DFT results

Task: estimate the DFT-PBE result for TaCr2 (space group Fd-3m).
Answer: unit-cell parameter a 6.940 Å, mass density 11.32 g/cc and mean NN distance 2.595 Å
When TaCr2 (Fd-3m) is measured, a = 6.961 Å (C15 Cu2Mg type, low-temperature phase). When TaCr2 (C14, P63/mmc) is measured, the density is 11.2 g/cm³.

Q: What does DFT-PBE give for NaLaHf₂O₆ (space group No. 38) (under 6 GPa pressure)?
A: The unit-cell parameter a is 8.200 Å, the unit cell dimension b is 5.702 Å, the unit-cell parameter c is 5.735 Å, the mass density is 7.616 g/cc, the mean NN distance is 2.135 Å and the smallest first-neighbour distance of sodium is 2.539 Å.

Q: What does DFT-r2SCAN give for cubic perovskite CsCdF3 (space group Pm-3m)?
A: The unit-cell parameter a is 4.487 Å, the mass density is 5.555 g/cc, the mean NN distance is 2.430 Å, the smallest first-neighbour distance of cadmium is 2.244 Å and the maximum first-shell Cd–neighbour separation r_max is 2.244 Å.
When CsCdF3 (Pm-3m) is measured, a = 4.465 Å (295 K, X-ray diffraction) and the density is 5.639 g/cm³ (perovskite (cubic), 298 K, X-ray).

Q: What does DFT-PBEsol give for TaWN₂ (space group No. 25) (-0.5% (010) biaxial strain)?
A: The unit-cell parameter a is 2.848 Å, the unit cell dimension b is 2.897 Å, the unit-cell parameter c is 4.972 Å, the mass density is 15.90 g/cc, the mean NN distance is 2.188 Å and the smallest first-neighbour distance of tungsten is 2.186 Å.

Task: estimate the DFT-PBE result for SnSi5C3Ge3 (space group P3m1).
Answer: unit-cell parameter a 3.603 Å, unit-cell parameter c 18.00 Å, mass density 4.210 g/cc and mean NN distance 2.083 Å

Task: estimate the DFT-r2SCAN result for titanium orthosilicate (space group No. 164) (under 6 GPa pressure).
Answer: unit-cell parameter a 5.318 Å, unit-cell parameter c 9.427 Å, mass density 2.013 g/cc, mean NN distance 1.664 Å, smallest first-neighbour distance of titanium 1.749 Å and maximum first-shell Ti–neighbour separation r_max 1.795 Å

Q: What does DFT-PBEsol give for quartz-type germanium(IV) oxide (+2% (0001) biaxial strain)?
A: The unit-cell parameter a is 5.087 Å, the unit-cell parameter c is 5.639 Å, the mass density is 4.124 g/cc, the mean NN distance is 1.753 Å, the smallest first-neighbour distance of oxygen is 1.753 Å and the maximum first-shell O–neighbour separation r_max is 1.758 Å.
In the lab, unstrained GeO2 (hexagonal, P3121) shows a = 4.982, c = 5.659 Å and a density of 4.25 g/cm³ (298 K).

Q: What does DFT-PBE give for Sr₂ZrSnO₆ (space group No. 87)?
A: The unit-cell parameter a is 5.784 Å, the unit-cell parameter c is 8.330 Å, the mass density is 5.734 g/cc and the mean NN distance is 2.192 Å.